Computed values

In experiments on Hg (P21/c), the volume is 45.13 Å³/atom (diffraction). At the PBE level, quicksilver [Pm-3n] shows an average volume per atom of 31.6 Å3/atom.

At the PBE level, Ti3TaNb6 [P4mm] shows an average volume per atom of 17.8 Å3/atom.

According to r2SCAN, NaTcO(PO4) [Pnma] has an average volume per atom of 11.8 Å3/atom.

At the r2SCAN level, Sr3MnFeO7 [I4mm] shows an average volume per atom of 12.2 Å3/atom.

According to r2SCAN+U, CsVTeO6 [Imma] has an average volume per atom of 14.0 Å3/atom.

At the r2SCAN+U level, Ca2VTcO6 [P21/c] shows an average volume per atom of 11.2 Å3/atom.

According to r2SCAN, BaWON2 [Amm2] has an average volume per atom of 14.2 Å3/atom.

According to r2SCAN, Ti5P3 [P63/mcm] has an average volume per atom of 14.4 Å3/atom.

In the lab, ZrIr2 (Fd-3m) shows a volume of 16.61 Å³/atom (diffraction). At the PBE level, cubic Laves phase ZrIr2 shows an average volume per atom of 17.0 Å3/atom.

At the PBE level, KLa2TaO6 [P21/c] shows an average volume per atom of 16.4 Å3/atom.

At the r2SCAN level, InNbS2 [P-6m2] shows an average volume per atom of 20.2 Å3/atom.

According to HSE06, LiGaSeS [Pna21] has an average volume per atom of 21.9 Å3/atom.